NiAu (#129), at 2 GPa; DFT (PBEsol); mean atomic volume: 13.6 Å^3/atom
LiNiBr4 (#82); PET-OMat-S (machine-learned potential); mean atomic volume: 32.6 Å^3/atom
WGeSi (#107); DFT-LDA; mean atomic volume: 13.9 Å^3/atom
BaMn2Bi2 (#139); DFT (r2SCAN); mean atomic volume: 30.0 Å^3/atom
NaAgYInI6 (R3), +2% biaxial strain in the (0001) plane; DFT (PBEsol); mean atomic volume: 38.4 Å^3/atom
ordered Ba0.5Sr0.5LaAg4 (#71); DFT (r2SCAN); mean atomic volume: 26.7 Å^3/atom
HgZnS2 (Pna21), +2% biaxial strain in the (001) plane; DFT (r2SCAN); mean atomic volume: 23.1 Å^3/atom
Mg3Ti2 (#166); SevenNet-l3i5 (machine-learned potential); mean atomic volume: 20.3 Å^3/atom
InAl3P3As (Pmm2), at 3 GPa; MACE-MPA-0 (machine-learned potential); mean atomic volume: 22.0 Å^3/atom
ordered Si2.5Ge0.5P4 (#166); WC; mean atomic volume: 17.5 Å^3/atom
NbAl2 (Pmmn); DFT (r2SCAN); mean atomic volume: 16.9 Å^3/atom
V3Pt5 (#38); PET-OMat-S (machine-learned potential); mean atomic volume: 14.6 Å^3/atom
CsNa2ScP2O8 (P-3m1); SevenNet-l3i5 (machine-learned potential); mean atomic volume: 14.2 Å^3/atom
CuAt (#216); DFT (r2SCAN); mean atomic volume: 30.4 Å^3/atom
ZrTaNb4N6 (P-6m2); PET-MAD-S 1.6 (machine-learned potential); mean atomic volume: 10.9 Å^3/atom
ordered Na1.5Li1.5H2At (#21); DFT (PBEsol); mean atomic volume: 17.2 Å^3/atom
K2Na2GeO4 (C2/m); DFT (PBEsol); mean atomic volume: 14.5 Å^3/atom
MgPd2Ga (#123); SCAN; mean atomic volume: 14.7 Å^3/atom
ordered GeS0.125Se0.375Te0.5 (#166); GAM; mean atomic volume: 27.0 Å^3/atom
ordered Mg0.25Cd0.75Te (#12); DFT (PBEsol); mean atomic volume: 26.8 Å^3/atom
MgGa2S3Se (#1); DFT (PBEsol); mean atomic volume: 22.6 Å^3/atom
CaHfBi2 (#12); DFT (PBEsol); mean atomic volume: 28.7 Å^3/atom
NiAl (#59); BEEF-vdW; mean atomic volume: 12.6 Å^3/atom [lab value: NiAl (Pm-3m): volume 11.96 Å³/atom (diffraction)]
HfPt6Si4 (#187); DFT (PBEsol); mean atomic volume: 15.1 Å^3/atom
ordered In0.2Ga0.2Al0.6P (#44); TM; mean atomic volume: 21.1 Å^3/atom
Ga2AlP3 (#119), +3% biaxial strain in the (001) plane; PET-OMat-S (machine-learned potential); mean atomic volume: 21.5 Å^3/atom
KNa2Au3Sb2 (#166); PBEsol+D3; mean atomic volume: 24.8 Å^3/atom
SrCuO6I (#149), -0.75% uniaxial strain along [1-100]; hybrid DFT (HSE06); mean atomic volume: 13.5 Å^3/atom
CdMg2SSe2 (Imm2); hybrid DFT (HSE06); mean atomic volume: 26.0 Å^3/atom
wurtzite BeO; DFT (r2SCAN); mean atomic volume: 6.9 Å^3/atom [lab value: volume 6.90 Å³/atom (diffraction)]
Li3TaSe3S (#8); HSEsol; mean atomic volume: 23.6 Å^3/atom
YVN2 (#166); DFT (PBEsol); mean atomic volume: 10.9 Å^3/atom